First-principles data

Calculations on zinc-blende CdSe (F-43m) (-0.75% biaxial strain in the (111) plane) with PBE+D4 (remark: without LO-TO splitting) yield a highest zone-center phonon frequency of 172 cm-1. In the lab, unstrained CdSe (zincblende, F-43m) shows a zone-centre TO phonon of 169 cm⁻¹ (300 K). Calculations on L10 PdFe (P4/mmm) with DFT (PBEsol) (remark: without LO-TO splitting) yield a highest zone-center phonon frequency of 250 cm-1. Calculations on NbMo (Cmmm) (+3% biaxial strain parallel to (100)) with r2SCAN meta-GGA (remark: without LO-TO splitting) yield a highest zone-center phonon frequency of 221 cm-1. With DFT (PBEsol), we obtain for Ag2GeO3 (Pmmn) (remark: without LO-TO splitting) a highest zone-center phonon frequency of 796 cm-1. Calculations on HgCdSeTe (P3m1) with PW91+U (remark: without LO-TO splitting) yield a highest zone-center phonon frequency of 150 cm-1. Calculations on Mg$_2$Cd$_2$S$_3$Se (Cmmm) with DFT (PBE) (remark: without LO-TO splitting) yield a highest zone-center phonon frequency of 284 cm-1. Calculations on NiCu$_2$ (Fm$\bar{3}$m) with MACE-MPA-0 (machine-learned potential) (remark: without LO-TO splitting) yield a highest zone-center phonon frequency of 237 cm-1. With DFT (PBE), we obtain for a sheet of TaS2 (-1.2% biaxial strain in its plane) (remark: without LO-TO splitting) a highest zone-center phonon frequency of 391 cm-1. Calculations on Mg2PCl (R3m) with DFT (PBEsol) (remark: without LO-TO splitting) yield a highest zone-center phonon frequency of 395 cm-1. Calculations on B1 scandium monoselenide (+2.4% uniaxial strain parallel to [111]) with MACE-MPA-0 (machine-learned potential) (remark: without LO-TO splitting) yield a highest zone-center phonon frequency of 191 cm-1. With PET-OMAD-S (machine-learned potential), we obtain for HgSiNAs (P3m1) (remark: without LO-TO splitting) a highest zone-center phonon frequency of 912 cm-1. With DFT (PBEsol), we obtain for AgInTe2 (R-3m) (remark: without LO-TO splitting) a highest zone-center phonon frequency of 129 cm-1. As measured, AgInTe2 (I-42d) has a highest zone-centre phonon of 168 cm⁻¹ (far-infrared reflectivity). Calculations on HfZrPt6B (P4mm) with SevenNet-0 (machine-learned potential) (remark: without LO-TO splitting) yield a highest zone-center phonon frequency of 612 cm-1. With PET-OMAD-S (machine-learned potential), we obtain for Ba$_3$In$_2$O$_5$F$_2$ (I4/mmm) (remark: without LO-TO splitting) a highest zone-center phonon frequency of 668 cm-1. Calculations on SiGe (P6$_3$mc) (-1.5% biaxial strain parallel to (11$\bar{2}$0)) with GFN1-xTB (tight binding) (remark: without LO-TO splitting) yield a highest zone-center phonon frequency of 452 cm-1. In experiments on Si0.5Ge0.5 (diamond-type random alloy, Fd-3m), the highest zone-centre phonon is 490 cm⁻¹ (film, 300 K, Raman scattering). With DFT (PBE), we obtain for tantalum pentoxide (Cmmm) (-2% uniaxial strain parallel to [010]) (remark: without LO-TO splitting) a highest zone-center phonon frequency of 862 cm-1.